WC predicts that trigonal Ga$_{4}$P$_{2}$AsSb [P3m1, no. 156] has a volume of 23 Å³/atom.

r²SCAN+D3(BJ) predicts that trigonal RhPCl$_{2}$ [P3m1, no. 156] has a volume of 20 Å³/atom.

PET-OMat-S (machine-learned potential) predicts that tetragonal MnZn$_{3}$Te$_{4}$ [P$\bar{4}$2m, no. 111] has a volume of 30 Å³/atom.

DFT (PBEsol) predicts that orthorhombic TiGaSi [Cmcm, no. 63] (+1.6% uniaxial strain parallel to [010]) has a volume of 15 Å³/atom.

In the lab, BaAu (Pnma) shows a volume of 32.83 Å³/atom (diffraction). TM predicts that BaAu [P63/mmc] has a volume of 34 Å³/atom.

Measurements on KC (C2/m) find a volume of 32.07 Å³/atom (diffraction). MACE-MPA-0 (machine-learned potential) gives orthorhombic KC [Immm, no. 71] a volume of 26 Å³/atom.

Experimentally, unstrained PtGe2 (Pnnm) has a volume of 17.39 Å³/atom (diffraction). r2SCAN meta-GGA gives orthorhombic PtGe$_{2}$ [Pnnm, no. 58] (+2.4% uniaxial strain parallel to [001]) a volume of 18 Å³/atom.

PET-OMat-S (machine-learned potential) gives trigonal InAl$_{3}$P$_{2}$Sb$_{2}$ [P3m1, no. 156] a volume of 27 Å³/atom.

r²SCAN+rVV10+SOC predicts that cubic HfZr$_{3}$P$_{4}$ [Pm$\bar{3}$m, no. 221] has a volume of 18 Å³/atom.

AM05 predicts that Ta2Ag [I4/mmm] has a volume of 17 Å³/atom.

SevenNet-0 (machine-learned potential) predicts that monoclinic Ag$_{2}$Pd$_{2}$Ni [P2/m, no. 10] has a volume of 16 Å³/atom.

r²SCAN+SOC predicts that orthorhombic TiMoN [Imma, no. 74] has a volume of 12 Å³/atom.

r²SCAN+D3(BJ)+SOC predicts that monoclinic In$_{2}$AlPAs$_{2}$ [Cm, no. 8] has a volume of 25 Å³/atom.

HSE06 hybrid DFT gives cubic K$_{2}$NaSb [F$\bar{4}$3m, no. 216] a volume of 34 Å³/atom.

When Ag2ZnSiO4 (Pc) is measured, the volume is 12.98 Å³/atom (diffraction). SevenNet-l3i5 (machine-learned potential) gives tetragonal Ag$_{2}$ZnSiO$_{4}$ [I$\bar{4}$, no. 82] a volume of 14 Å³/atom.

DFT (PBEsol) gives orthorhombic Al$_{4}$As$_{3}$Bi [Amm2, no. 38] a volume of 25 Å³/atom.

DFT (PBEsol) predicts that monoclinic Ta$_{6}$C$_{5}$ [C2/m, no. 12] ((001) plane strained biaxially by +1%) has a volume of 12 Å³/atom.

SevenNet-l3i5 (machine-learned potential) predicts that V2Al3 [C2/m] (remark: doubtful: it relaxed to a cell whose proportions differ from the given one's by over 8%) has a volume of 14 Å³/atom.

PET-OMat-S (machine-learned potential) gives tetragonal Li$_{2}$AgAsS$_{4}$ [I$\bar{4}$2m, no. 121] a volume of 21 Å³/atom.

DFT-LDA predicts that tetragonal Sc$_{2}$HfCu [P4/mmm, no. 123] (-1% uniaxial strain parallel to [001]) has a volume of 18 Å³/atom.

SG4 predicts that orthorhombic NbVB$_{2}$ [Pmc2$_{1}$, no. 26] has a volume of 10 Å³/atom.

r²SCAN+rVV10 gives 1T-HfS$_{2}$ [P$\bar{3}$m1, no. 164] (P = 1 GPa) a volume of 22 Å³/atom.

DFT (PBEsol) gives monoclinic Zr$_{6}$AlGa$_{2}$N$_{3}$ [C2/m, no. 12] a volume of 16 Å³/atom.

PET-OMAD-S (machine-learned potential) predicts that orthorhombic La$_{6}$Tl$_{3}$In [Pmm2, no. 25] has a volume of 31 Å³/atom.

DFT (PBEsol) gives Sc2Pt3Al [R-3m] a volume of 17 Å³/atom.

In the lab, RhSi (P21/c) shows a volume of 13.04 Å³/atom (diffraction). TM gives B20 RhSi [P213] a volume of 13 Å³/atom.

AM05 predicts that tetragonal BaCa$_{4}$Cd [P4/mmm, no. 123] ((001) plane strained biaxially by -1.5%) has a volume of 37 Å³/atom.

r2SCAN meta-GGA gives Rb2H2S [C2/c] a volume of 24 Å³/atom.

PET-MAD-S 1.6 (machine-learned potential) predicts that trigonal In$_{4}$Al$_{2}$N$_{5}$As [P3m1, no. 156] has a volume of 16 Å³/atom.

r²SCAN+rVV10 gives K4NiP2S8 [P-1] a volume of 25 Å³/atom.

HSE12s gives In3B4P4As3 [R3m] a volume of 17 Å³/atom.

DFT (PBEsol) predicts that rhombohedral VSiC$_{2}$ [R3m, no. 160] has a volume of 11 Å³/atom.